First-principles data

crystal, symmetry, case, theory, remark, result, lab value
ordered Ge0.5Sn0.5O, P21/m, -, MACE-MPA-0 (machine-learned potential), doubtful: it includes the strain energy of another functional's geometry, E_f -1.3 eV per atom, -
LuAlGa2O6, Cm, -, mBJ, doubtful, hole effective mass mh* harmonically averaged over directions 1.596 m₀, -
gallium monophosphide, -, 2D form, PBE, -, conduction band minimum below the vacuum level 4.1 eV, -
SnTiSi2O8, I-4m2, -, rigid-ion Morse (force field), -, average volume per atom 10 Å³ per atom, -
Zr5C2N3, R-3m, -, PBE, -, average volume per atom 13 Å³ per atom, -
NaLiAs2Se4, Cm, -, PBEsol, -, hole effective mass mh* harmonically averaged over directions 0.432 m₀, -
AgCuCr2Se4, Cm, +2% biaxial strain in the (001) plane, LDA, -, lattice parameter a 13.38 Å; length of lattice vector b 3.721 Å; lattice parameter c 6.223 Å; density ρ 6.446 g/cm³; avg. NN distance rNN 2.433 Å; shortest Se–X distance (X in the first shell) 2.380 Å, -
ordered Ge0.25Si0.75C, P3m1, (0001)-plane biaxial strain: +1.5%, PBEsol, -, lowest zone-centre optic mode frequency (negative when imaginary) 146.1 cm^-1; average electronic part of the relative permittivity 7.487, -
titanium(III) nitride, P63/mmc, -, CHGNet 0.3.0 (machine-learned potential), -, average volume per atom 10 Å³ per atom, TiN (Fm-3m): volume = 9.51 Å³/atom (diffraction)
SnGe2Si3N8, C2, +1% biaxial strain in the (001) plane, PBEsol, -, average volume per atom 11 Å³ per atom, -
InAlO3, R3c, -, PBEsol, doubtful, hole effective mass mh* harmonically averaged over directions 2.553 m₀, -
CdSiNSb, P3m1, under 1 GPa pressure, PBE+D3(BJ), -, calculated energy band gap 0.0 eV, -
Li2Zn, R3m, lattice fixed to that of Li2Ag, PBE, -, mean density of states in a window of roughly ±0.2 eV centred on EF 0.414 states/eV per atom; mean carrier speed at the Fermi energy 7.802 10⁵ m/s, -
W3ReS8, Pmm2, under uniaxial strain of -1.2% in the [001] direction, PBE+D3(BJ), -, average volume per atom 17 Å³ per atom, -
InGa5As6, R3, -, SevenNet-0 (machine-learned potential), without LO-TO splitting, top zone-centre optical mode 217 cm^-1, -
monostrontium ruthenate, C2/m, -, MACE-MPA-0 (machine-learned potential), -, lowest zone-centre optic mode frequency (negative when imaginary) -143.4 cm^-1, -